SCAN gives NaCl-type TmAs a V/N of 23.1 Å³/atom. In the lab, TmAs (Fm-3m) shows a volume of 23.28 Å³/atom (diffraction).